{"formula": "α-BiB3O6", "sg": "C2", "xc": "vdW-DF2, Reuss's bound, as under hydrostatic pressure", "bulk modulus [GPa]": 30, "measured": "bulk modulus = 38 GPa (high-pressure powder XRD)"}
{"formula": "zinc-blende InSb", "sg": "F-43m", "xc": "revPBE+D3", "lattice constant a [Å]": 6.520, "measured": "a = 6.48 Å (cubic)"}